Calculations on Hf5TiCuTe2 (Amm2, No. 38) with vdW-DF2 (remark: doubtful: it includes the strain energy of another functional's geometry) yield a formation energy of -0.09 eV/atom.

Calculations on TaPtCuZn (F-43m) with r2SCAN+D3(BJ)-ATM+SOC (remark: doubtful: it includes the strain energy of another functional's geometry) yield a formation energy of -0.33 eV/atom.

Calculations on half-Heusler CePtBi with PET-OMat-S (machine-learned potential) yield a formation energy of -0.92 eV/atom.

Calculations on Zr3TiVN5 (Imm2, No. 44) with r²SCAN (remark: not the ground state) yield a formation energy of -1.76 eV/atom.

Calculations on Co3Zn (P-6m2) with MS-PBEl yield a formation energy of 0.00 eV/atom.

Calculations on BaSrS2O8 (P-3m1, No. 164) with GGA-PBEsol yield a formation energy of -2.30 eV/atom.

With GGA-PBEsol, we obtain for InTeS2 (R-3m, No. 166) a formation energy of -0.31 eV/atom.

Calculations on SnTe5 (Cmcm, No. 63) with LDA (remark: doubtful: it includes the strain energy of another functional's geometry) yield a formation energy of 0.09 eV/atom.

With r2SCAN+D3(BJ)-ATM, we obtain for TaTi2O6 (P4_2/mnm, No. 136) a formation energy of -3.24 eV/atom.

With HSE, we obtain for MnB (Cmcm) (remark: doubtful: it includes the strain energy of another functional's geometry) a formation energy of -0.07 eV/atom. In the lab, MnB (Pnma) shows a formation enthalpy of -75.3 kJ/mol, or -0.39 eV/atom (298 K).

With HSE, we obtain for Mo2WPt6CuNi2 (Cmmm, No. 65) a formation energy of -0.22 eV/atom.

With r²SCAN, we obtain for Sc4FeAl3 (P4/mmm, No. 123) (remark: doubtful: it includes the strain energy of another functional's geometry) a formation energy of -0.37 eV/atom.

With WC, we obtain for FeAsSe (P21/c) (remark: doubtful: it includes the strain energy of another functional's geometry) a formation energy of -0.42 eV/atom.

Calculations on YZnAsO (R-3m) with HSE yield a formation energy of -1.97 eV/atom.

With MS1, we obtain for PbSnTeS (Pmmm, No. 47) a formation energy of -0.27 eV/atom.

Calculations on C40 TiSi2 with vdW-DF2 (remark: doubtful: it includes the strain energy of another functional's geometry) yield a formation energy of -0.13 eV/atom. When TiSi2 (Fddd) is measured, the formation enthalpy is -160 kJ/mol, or -0.554 eV/atom (mass spectrometry).

With vdW-DF2, we obtain for LaPtSbO6 (P312) (remark: doubtful: it includes the strain energy of another functional's geometry) a formation energy of -1.96 eV/atom.

Calculations on Ag3PSe4 (I-42m, No. 121) with PET-OMAD-S (machine-learned potential) yield a formation energy of -0.06 eV/atom.

With r²SCAN, we obtain for Fe5Co7 (P3m1, No. 156) (remark: doubtful: it includes the strain energy of another functional's geometry) a formation energy of 0.17 eV/atom.

With GGA-PBEsol, we obtain for IrAl3 (Pnma, No. 62) a formation energy of -0.65 eV/atom.

With r2SCAN+D4, we obtain for CdHgZn2S3Se (Cm) (remark: doubtful: it includes the strain energy of another functional's geometry) a formation energy of -0.72 eV/atom.

With GAM, we obtain for BiInSe3 (Pnma, No. 62) (remark: doubtful: it includes the strain energy of another functional's geometry) a formation energy of -0.28 eV/atom.

Calculations on Os3O6BrCl5 (Fmm2, No. 42) with MACE-MPA-0 (machine-learned potential) (remark: doubtful: it includes the strain energy of another functional's geometry) yield a formation energy of -0.89 eV/atom.

With GAM, we obtain for a free-standing 2D crystal of Hf3VTe8 (R-3m, No. 166) (1-layer-thick film) (remark: doubtful: it includes the strain energy of another functional's geometry) a formation energy of -0.23 eV/atom.

With vdW-DF2, we obtain for Ir2AgPt3Ni2Al8 (Amm2, No. 38) (remark: doubtful: it includes the strain energy of another functional's geometry) a formation energy of -0.62 eV/atom.

Calculations on Pd2Au5Zn (Pbam) with r²SCAN yield a formation energy of -0.20 eV/atom.

Calculations on Sc4Sb3S (Cmmm) with HSE yield a formation energy of -1.31 eV/atom.

Calculations on MgZn2Hg2Se2Te3 (P1, No. 1) with LDA yield a formation energy of -0.38 eV/atom.

Calculations on RuCo2Al (Fm-3m, No. 225) with PET-OMat-S (machine-learned potential) yield a formation energy of -0.14 eV/atom.

With PET-OMat-S (machine-learned potential), we obtain for Ti6C3N2 (C2/m) a formation energy of -1.26 eV/atom.

Calculations on ScZnIn2 (Cmcm, No. 63) with PET-OMat-S (machine-learned potential) yield a formation energy of -0.27 eV/atom.

With r2SCAN+rVV10, we obtain for Na2Li2PtO4 (Cm) a formation energy of -1.38 eV/atom.